First-principles data

* V6Ge2C in P-3m1: DFT (r2SCAN) crystallographic density Dx 6.75 g cm⁻³, cohesive energy of the solid 5.22 eV per atom, DOS at EF 0.676 per eV per atom
* Tl2Hg3Ge2Se8 in C2: hybrid DFT (HSE06) computed band gap 1.72 eV
* MnMoO4 in I41/a: hybrid DFT (HSE06) volume 11.5 A^3/atom [experiment: MnMoO4 (C2/m): volume = 14.23 Å³/atom (diffraction)]
* tetragonal ZrAl3: DFT (r2SCAN) net magnetization 0.00 μB/atom
* ZrI2 in P21/m: hybrid DFT (HSE06) computed band gap 0.80 eV [experiment: ZrI2 (α (β-MoTe2 type), P21/m): band gap = 0.1 eV (approximate, electrical)]
* NaLi2MoF6 in R3: r2SCAN+U crystallographic density Dx 3.51 g cm⁻³, energy relative to competing phases 14 meV atom⁻¹
* LuRh2In in Fm-3m: DFT (r2SCAN) volume 17.3 A^3/atom
* NaLaO2 in Pmmn: DFT (PBEsol) volume 15.9 A^3/atom
* SeS2 in C2: HSE06+D3 computed minimum direct band gap 2.86 eV, crystallographic density Dx 3.23 g cm⁻³, energy relative to competing phases 48 meV atom⁻¹
* AgFeBr4 in I-4: r2SCAN+rVV10 net magnetization 0.00 μB/atom
* RbNaMn2O4 in P2_1: r2SCAN+U+rVV10 ΔHf -1.90 eV per atom
* SrCrO2 in P4/mmm, transition: Néel: r2SCAN linear response, Monte Carlo Néel temperature from linear-response theory 595 K
* Nb9O18I10 in P-1: hybrid DFT (HSE06) computed band gap 1.69 eV
* NaNiF4 in Cmc2_1: r2SCAN+U crystallographic density Dx 3.67 g cm⁻³, energy relative to competing phases 51 meV atom⁻¹
* Ba4Cu2InVO10 in Fmm2: a study of an altermagnet's splitting in HSE06 (with r2SCAN's k-mesh correction) (remark: from a coarse k-mesh) average altermagnetic spin splitting (HSE06) 0.039 eV
* Rb2MgNiBr6 in P4/mmm: r2SCAN+rVV10 ΔHf -1.50 eV per atom
* Ag3Au5S4 in P-1: DD-r2SCANH with spin-orbit coupling energy by which the lowest direct gap exceeds the band gap with the DD-r2SCANH functional 0.28 eV
* LiMgAlF6 in P312: hybrid DFT (HSE06) computed minimum direct band gap 10.20 eV, crystallographic density Dx 3.21 g cm⁻³, energy relative to competing phases 14 meV atom⁻¹
* LiGaH4 in Imma: DFT (r2SCAN) net magnetization 0.00 μB/atom
* PO2Br in Cc: r2SCAN+rVV10 computed band gap 4.79 eV
* Tl2AgTaS4 in Cm: r2SCAN+rVV10 crystallographic density Dx 6.49 g cm⁻³, energy relative to competing phases 16 meV atom⁻¹, cohesive energy of the solid 4.27 eV per atom
* FeCoPt2 in Pmmn: r2SCAN+rVV10 ΔHf -0.27 eV per atom
* corundum-type In2O3 in R-3c, non-spin-polarized: DFT (r2SCAN) volume 12.8 A^3/atom [experiment: In2O3 (R-3c): volume = 12.61 Å³/atom (diffraction)]
* LiFeSi in P21/m: r2SCAN+rVV10 ΔHf -0.13 eV per atom
* PbF4 in I4/mmm, no spin: DFT (r2SCAN) ΔHf -2.04 eV per atom [experiment: PbF4 (I4/mmm): formation enthalpy = -222.3 kcal/mol (single crystal, 298 K)]
* C2H5S2Cl9 in P1: r2SCAN+D4 ΔHf -0.30 eV per atom
* CoU2O6 in C2/c: r2SCAN+U computed minimum direct band gap 0.54 eV
* Cs2RbK(O2)2 in C2, gap: HSE06, wavelength: 589, thickness: 500: DFT (r2SCAN) computed Kane energy EP of the lowest direct interband transition 0.00 eV
* Nb2O3 in R-3: DFT (r2SCAN) computed minimum direct band gap 0.38 eV
* Li3AlP2 in Cmce: r2SCANh ΔHf -0.88 eV per atom
* NaScMnH7 in P1: DFT (PBE) ΔHf -0.26 eV per atom
* LuNi in Pnma: DFT (r2SCAN) ΔHf -0.45 eV per atom [experiment: formation enthalpy = -95 kJ/mol, or -0.49 eV per atom (give or take 0.023, by high-temperature direct synthesis calorimetry)]